First-principles data

1. LuNiAl2 (Cmcm): r2SCAN-L (remark: doubtful: it includes the strain energy of another functional's geometry) energy of formation -0.67 eV/atom
2. tetragonal Hf-Sc-Ru-Ga compound Hf5ScRu4Ga2 (I4/mmm): r2SCAN+SOC energy of formation -0.69 eV/atom
3. orthorhombic ordered ZrS1.5Se0.5 (Pmn21), isolated sheet, 2 layers: HSEsol (remark: doubtful) ionization energy 6.71 eV; vs lab value: ZrS1.5Se0.5 (alloy, P-3m1): ionisation energy = 6.74 eV ((001) face, photoemission threshold)
4. orthorhombic Pd-Au-Sn compound Pd8AuSn2 (Immm): PBEsol lowest optical phonon at the zone centre (negative if imaginary) 62.21 cm⁻¹